Calculated properties

| Crystal | Space group | System | Method | Remark | Computed band gap [eV] | measured |
|---|---|---|---|---|---|---|
| tetragonal dibarium germanate | I4/mmm | same cell size and shape as Ba2SnO4 | hybrid DFT (HSE06) | - | 3.7 | - |
| Ga2Al2NSb3 | R3m | - | hybrid DFT (HSE06) | - | 0.0 | - |
| trigonal VInSbF6 | P3 | biaxial ε∥ = +2%, (0001) plane | HSE12s | - | 3.0 | - |
| TiMoC2 | R3m | - | DFT-PBEsol | - | 0.0 | - |
| cubic Cs2HgTe | Fm-3m | - | DD-PBE0 | - | 2.6 | - |
| CoSn | P21/m | - | DFT-PBEsol | doubtful: it relaxed to a cell whose proportions differ from the given one's by over 8% | 0.0 | CoSn (P6/mmm): band gap = 0 eV (metallic, no gap) |
| monoclinic Fr2CsK3Cl6 | C2/m | same cell size and shape as Fr2CsK3Br6 | HSEsol+SOC | - | 5.4 | - |
| RbLi2As | R-3m | - | hybrid DFT (HSE06) | - | 1.1 | - |
| tetragonal NbPt6Ga | P4/mmm | - | DFT-PBEsol | - | 0.0 | - |
| rhombohedral MgCdPt2O6 | R3 | - | hybrid DFT (HSE06) | - | 2.4 | - |
| Rb3TeF | Pm-3m | - | hybrid DFT (HSE06) | - | 3.0 | - |
| trigonal HfTaGaC | P-3m1 | - | DFT-PBEsol | - | 0.0 | - |
| cubic LiAu2Si | Fm-3m | - | HSE12s+SOC | - | 0.0 | - |
| trigonal CdZn2S2Se | P3m1 | - | hybrid DFT (HSE06) | - | 2.3 | - |
| Ni2Co3Pd | P-6m2 | -0.5% biaxial strain in the (11-20) plane | DFT-PBEsol | - | 0.0 | - |
| tetragonal silicon(IV) sulfide | I-42d | biaxial ε∥ = -1.6%, (001) plane | hybrid DFT (HSE06) | - | 4.1 | - |